Simulation summary

* In3BiTe4 (I4/mmm): PET-MAD-S 1.6 (machine-learned potential) volume 31.7 Å³ per atom
* RbBrF<sub>6</sub> (R-3m): GGA-PBEsol formation energy -1.60 eV per atom
* In2AlBN4 (Amm2): PBEsol+D3(BJ) (remark: doubtful: it includes the strain energy of another functional's geometry) formation energy -0.39 eV per atom
* antifluorite Mg<sub>2</sub>C, (001) plane strained biaxially by -2.25%: GGA-PBEsol hole mass (harmonic mean over directions) 0.683 m_e, energy relative to the unstrained cell 12.80 meV/atom, mean in-plane stress, positive in tension -7.141 GPa
* ZnCdSb<sub>8</sub> (P-1): PET-MAD-S 1.6 (machine-learned potential) lowest optical phonon at the zone centre (negative if imaginary) 18.44 cm⁻¹
* Mn2IrCo2PtAl2 (P-4m2): HSE06 hybrid DFT volume 13.5 Å³ per atom
* Ba<sub>2</sub>CaB<sub>2</sub>Se<sub>6</sub> (C2/m): N12 volume 27.0 Å³ per atom
* MnCo3 (P63/mmc): GAM density of states within about 0.2 eV of the Fermi level 1.284 states/eV per atom, spin polarisation near the Fermi level -77.28 %, largest spin moment on one atom 3.554 μB, energy relative to the R-3m structure -1.99 meV/atom [experimental value: Co0.75Mn0.25 (alloy, Fm-3m): ordered moment = 0.6 μB (for Co, average moment)]
* Mg<sub>2</sub>Cd<sub>3</sub>S<sub>5</sub> (I-4m2), same cell size and shape as Mg<sub>2</sub>Cd<sub>3</sub>Se<sub>5</sub>: HSE06 hybrid DFT mean distance to the nearest neighbour 2.612 Å, mean distance from the S site to its 4 nearest neighbours 2.627 Å
* BeZn<sub>6</sub>S<sub>7</sub> (R3m): GGA-PBEsol calculated band gap 2.30 eV
* Ag<sub>2</sub>SnP<sub>2</sub> (P-3m1): r2SCAN meta-GGA volume 19.6 Å³ per atom
* ScTlSe<sub>2</sub>O<sub>8</sub> (P-3m1): r2SCAN meta-GGA mean electron effective mass 0.66 electron masses